Computed values

Compound  Space group  Case  Functional  Remark  Result  measured
Na<sub>2</sub>TaNbO<sub>6</sub>  R3  -  MACE-MPA-0 (machine-learned potential)  -  shear modulus (Hill average) 57.65 GPa; Young's modulus (Hill average) 147.4 GPa; elastic constant C11 208.4 GPa; elastic constant C12 68.81 GPa; elastic constant C13 64.17 GPa; elastic constant C33 186.7 GPa  -
half-Heusler titanium cobalt antimonide  -  -  B3LYP  -  calculated widest gap near the Fermi level 1.884 eV; calculated gap between filled and empty levels 1.884 eV  -
YLuO<sub>3</sub>  R3c  -  PBE  doubtful: it includes the strain energy of another functional's geometry  formation energy -3.5 eV/atom  -
chalcopyrite silver gallium sulfide  -  (110) surface, 12.0 Å film  PBEsol  -  calculated band gap 1.5 eV  bulk AgGaS2 (I-42d): band gap 2.7 eV (300 K, thermal gap)
In<sub>5</sub>P<sub>3</sub>As<sub>2</sub>  R3m  (11-20) surface, 8.4 Å film  PBEsol  -  ionization energy 5.1 eV  -
PbSn<sub>4</sub>Se<sub>5</sub>  I4/mmm  (100) surface, 8.5 Å film  PBEsol  -  mean distance to the nearest neighbour 2.787 Å; distance between the film's outermost nuclei 6.472 Å; shortest distance between two atoms 2.772 Å  -
stishovite (silica)  P4<sub>2</sub>/mnm  neutral vacant Si site (Va<sub>Si</sub>), 24-atom cell, Si-rich  PET-OMat-S (machine-learned potential)  -  formation energy 13.7 eV  -
KPt<sub>2</sub>S<sub>3</sub>  R-3m  neutral native Pt interstitial (Pt<sub>i</sub>), 24-atom cell, from the pure elements  WC  doubtful: it includes the strain energy of another functional's geometry  formation energy 1.1 eV  -
Pb5S4Te  C2/m  (100) surface, 12.4 Å film  PBE0@PBE  -  electron affinity 3.4 eV  -
C15 HfFe2  Fd-3m  -  PBE  -  density of states within about 0.4 eV of the Fermi level 0.748 states/eV per atom; spin polarisation near the Fermi level -7.44 %; largest spin moment on one atom 1.978 μB  -
copper nitride  Pm-3m  neutral vacant N site (Va<sub>N</sub>), 32-atom cell  r2SCAN+rVV10  -  calculated widest gap near the Fermi level 0.413 eV; calculated gap between filled and empty levels 0.000 eV  undoped Cu3N (Pm-3m): band gap 1.75 eV
magnesium oxide  -  (001) surface, 12.6 Å film  SCAN  -  electron affinity 1.2 eV  MgO (Fm-3m): electron affinity 0.85 eV
PtNiSi2  Pmc21  (010) surface, 5.9 Å film  PBEsol  -  density of states within about 0.2 eV of the Fermi level 0.637 states/eV per atom  -
ZrTiSnSiO<sub>8</sub>  I-4m2  -  PBE  -  highest zone-centre vibration of the computed cell 897.6 cm⁻¹; hole mass (harmonic mean over directions) 3.674 m_e  -
BN  Fmm2  sheet, 3 layers  rSCAN  -  electron affinity 1.7 eV  BN (cubic, F-43m): electron affinity -0.3 eV
A15 niobium-germanium  -  -  r2SCAN  -  lattice constant a 5.147 Å  a = 5.144 Å (powder, X-ray diffraction)